derived from HSE06, and from the study of self-trapping (r2SCAN, with the carrier's self-interaction removed), with any spin-orbit correction gives Y2O2(O2) (C2/m) a computed Eg (incl. any SOC shift) − STH level depth of 3.73 eV.
r2SCAN+rVV10 predicts that InS (indium sulfide) (I4/mcm) has a volume of 24.8 Å3/atom. In experiments on InS (Pnnm), the volume is 23.29 Å³/atom (diffraction).
RPBE predicts that the (110) surface plane of Cd2V2O7 (cadmium vanadium oxide) (C2/m) (remark: on (110), next to Cd, O and V) has a dissociative adsorption barrier of gas-phase H2 (RPBE) of 0.647 eV and a H2 dissociation TS energy (RPBE) of 0.65 eV.
r2SCAN meta-GGA gives zinc blende SnC a volume of 16.1 Å3/atom.
r2SCAN meta-GGA predicts that a P interstitial defect (P_i) in Hf2Ti3N4 (hafnium titanium nitride) (P-3m1) has an Eb of one added P atom of 0.10 eV, a V(host + one P atom) − V(host) of 14.9 Å^3 and a difference in total cell magnetic moment (with minus without one interstitial P atom) of 0.00 μB.
RPBE predicts that the (111) surface plane of Hf2Ir6H (hafnium iridium hydride) (Fm-3m) has a RPBE adsorption energy of CO of -1.909 eV.
r2SCAN, against HSE06's band edges predicts that a Zn interstitial defect (Zn_i) in GeS2 (I-42d) has a deepest defect transition level, from the nearer of the VBM and CBM of 1.63 eV.
r2SCAN meta-GGA predicts that monoclinic AlNbO4 has a ΔE for the lowest-energy site swap of two unlike atoms of 2.29 eV.
r2SCAN meta-GGA gives a H interstitial defect (H_i) in Ta2NbC2 (tantalum niobium carbide) (C2/c) an Eb of one added H atom of 0.43 eV, a V(host + one H atom) − V(host) of 0.0 Å^3 and a difference in total cell magnetic moment (with minus without one interstitial H atom) of 0.00 μB.
r2SCAN meta-GGA gives PrIr3B2 (P6/mmm) a bulk modulus B of 226 GPa.
r2SCAN meta-GGA predicts that NaMgAs (P4/nmm) has a volumetric mass density of 2.98 g/cm3, an energy above the convex hull of competing phases of -97 meV/atom and an atomization energy per atom of 2.68 eV atom⁻¹.
r2SCAN+rVV10 gives NbO (niobium oxide) (Pm-3m) a volume of 12.4 Å3/atom. Measurements on it find a volume of 12.44 Å³/atom (diffraction).
r2SCAN meta-GGA predicts that the (130) surface plane of MgZn4Te5 (magnesium zinc telluride) (I-4) has a surface energy γ of 0.39 J/m^2.
an optimally tuned hybrid (PBE-based) gives PtIn6Ga2O8 (platinum indium gallium oxide) (Fm-3m) a tuned fraction of short-range exact exchange of 27.3 % and a spread of the WF selected for tuning of 2.73 Å².
r2SCAN meta-GGA predicts that Sr2In2O5 (strontium indium oxide) (Pnma) has a volume of 15.6 Å3/atom. Experimentally, Sr2In2O5 (Ima2) has a volume of 15.46 Å³/atom (diffraction).
r2SCAN meta-GGA predicts that GdPd2Ga (Pnma) (remark: the magnetic order is undecided) has a max. atomic moment of 7.09 μB, a magnetization of 0.00 T, a magnitude of the spin polarisation P at the Fermi energy of 0.00 % and an energy gain of the FM state over the most stable alternative spin configuration of 0.0 meV per magnetic atom.
evGW0 gives Ba4Sn3O10 (barium tin oxide) (Cmce) a computed VBM–CBM gap of 5.46 eV.
r2SCAN+U predicts that MnVO4 (manganese vanadium oxide) (C2/c) has a modulus of rigidity of 50 GPa and a Young's modulus of 122 GPa.
r2SCAN meta-GGA predicts that the (103) surface plane of PrPdSb2 (praseodymium palladium antimonide) (P4/nmm) has a vacuum work function of 4.06 eV.
r2SCAN+rVV10 predicts that Zn3BeO4 (zinc beryllium oxide) (I-42m) has a modulus of rigidity of 60 GPa and a Young's modulus of 161 GPa.
RPBE predicts that the (120) surface plane of Pd-Sn compound Pd13Sn2 (P-1) has a surface energy γ of 1.01 J/m^2.
r2SCAN+rVV10 predicts that the CdInAsS(010) surface (Pca21) has an E_vac − E_VBM (semilocal DFT) of 5.49 eV and an EA (semi-local DFT) of 4.64 eV.
RPBE gives the (110) surface of Ti2V2Co (I4/mmm) a DFT (RPBE) adsorption energy for N* of -2.58 eV.
r2SCAN+rVV10 predicts that O3-NaScO2 (R-3m) has a bulk modulus B of 118 GPa.